{"compound": "In2TaNbO8", "space_group": "P2, No. 3", "system": "under biaxial strain of +0.75% in the (010) plane", "method": "r²SCAN", "unit-cell edge length a [Å]": 4.886, "lattice parameter b [Å]": 5.753, "c [Å]": 5.201, "volumetric mass density [g cm⁻³]": 7.174, "⟨dNN⟩ [Å]": 1.963, "min. Ta–1NN distance [Å]": 1.898}
{"compound": "AlB2-type HfB2", "space_group": "P6/mmm, No. 191", "system": "-1% uniaxial deformation along [1-100]", "method": "GGA-PBEsol", "average volume per atom [Å³/atom]": 9.7, "lab value": "unstrained HfB2 (P6/mmm): volume = 9.90 Å³/atom (diffraction)"}
{"compound": "TiV2O4", "space_group": "Imma, No. 74", "method": "PBEsol+DMFT", "long-time d-shell moment in the paramagnet (maximum over sites) [μB]": 2.885, "maximum instantaneous local moment of a d shell [μB]": 2.973}
{"compound": "La2SrSnO6", "space_group": "R-3, No. 148", "method": "DFT-LDA", "calculated energy gap [eV]": 3.81}